Simulation summary

BLYP gives hcp Re an elastic constant C33 of 580 GPa, an elastic constant C44 of 131 GPa and an elastic constant C66 of 150 GPa. In the lab, it shows a C33 of 683.5 GPa (hexagonal, single crystal, 298 K), a C44 of 162.5 GPa (single crystal, 300 K) and a C66 of 171.4 GPa (hexagonal, single crystal, 298 K).
PBE0 gives crednerite CuMnO2 an elastic constant C33 of 387 GPa, an elastic constant C44 of 28.0 GPa and an elastic constant C66 of 48.7 GPa.
vdW-DF3-opt2 predicts that matlockite-type BaClF (P4/nmm) has an elastic constant C33 of 68.6 GPa, an elastic constant C44 of 20.9 GPa and an elastic constant C66 of 26.2 GPa. In experiments on it, the C33 is 65.6 GPa (sound velocities), the C44 is 20.4 GPa (sound velocities) and the C66 is 23.8 GPa (sound velocities).
vdW-DF3-opt2 gives rocksalt KF an elastic constant C33 of 77.1 GPa, an elastic constant C44 of 13.0 GPa and an elastic constant C66 of 13.0 GPa. Experimentally, KF (Fm-3m) has a C44 of 12.3 GPa (rocksalt, low-temperature limit).
r²SCAN+D4 predicts that Lu (P63/mmc) has an elastic constant C33 of 103 GPa, an elastic constant C44 of 36.6 GPa and an elastic constant C66 of 33.3 GPa. As measured, Lu (P63/mmc) has a C33 of 80.86 GPa (single crystal, ultrasonic), a C44 of 26.79 GPa (hcp, single crystal, 300 K, adiabatic) and a C66 of 29.12 GPa (hcp, single crystal, 77.2 K).
RPBE predicts that beta-LiGaO2 has an elastic constant C33 of 144 GPa, an elastic constant C44 of 48.1 GPa and an elastic constant C66 of 50.6 GPa.
revTPSS gives hexagonal HfB2 an elastic constant C33 of 481 GPa, an elastic constant C44 of 287 GPa and an elastic constant C66 of 282 GPa.
OFR2 predicts that rocksalt YbS has an elastic constant C33 of 193 GPa, an elastic constant C44 of 42.2 GPa and an elastic constant C66 of 42.2 GPa.